Compound  Symmetry  System  Method  Calculated direct band gap [eV]  measured
Al2Ga2P3As  P3m1  -  GGA-PBEsol  1.313  -
GaScYN3  P3m1  biaxial ε∥ = -2.25%, (0001) plane  GGA-PBEsol  1.586  -
RuSe2  Pa-3  at 1.5 GPa  GLLB-SC  1.253  -
CsI  Fm-3m  -  GW (G0W0@PBE)  6.179  CsI (Pm-3m): band gap 6.2 eV
potassium tetrafluoroaurate(III) (KAuF4)  I4/mcm  same cell size and shape as KBrF4  HSE06@PBE  4.609  -
YScAlN3  P3m1  -  GW (G0W0@PBE)  2.296  -
MgO  Fm-3m  -2.4% biaxial strain in the (001) plane  WC  4.928  unstrained MgO (Fm-3m): band gap 7.8 eV
CdMgTe2  P3m1  -  HSE06@PBE  2.099  -
wurtzite GaN  P63mc  at 3 GPa  AM05  2.119  GaN (P63mc) at ambient pressure: band gap 3.44 eV (direct)
HgAl2Te4  I-4  -  HSE06@PBE  1.926  -
β-trilithium antimonide  -  -2.25% strain applied along the [111] axis  LDA (VWN)  2.286  Li3Sb (Fm-3m): smallest direct gap 3.1 eV (film, optical)
GaSrSiH  P3m1  biaxial ε∥ = +1%, (0001) plane  PBE0@PBE  2.215  -
zinc-blende AlAs  F-43m  +1% uniaxial strain along [001], other dimensions held  PBE+D3(BJ)  1.916  unstrained AlAs (zincblende, F-43m): smallest direct gap 3.14 eV (300 K, transmission)
perovskite potassium magnesium trifluoride  -  (001)-plane biaxial strain: +2.4%, cell clamped out of plane  GW (G0W0@PBE)  11.33  -
Au3CsS2  P-3m1  -  PBE0  3.454  -
β-cristobalite SiO2  I-42d  at 8 GPa  PBE+D3  6.785  SiO2 (P42/mnm) at ambient pressure: optical gap 8.75 eV (single crystal, 290 K, optical absorption threshold)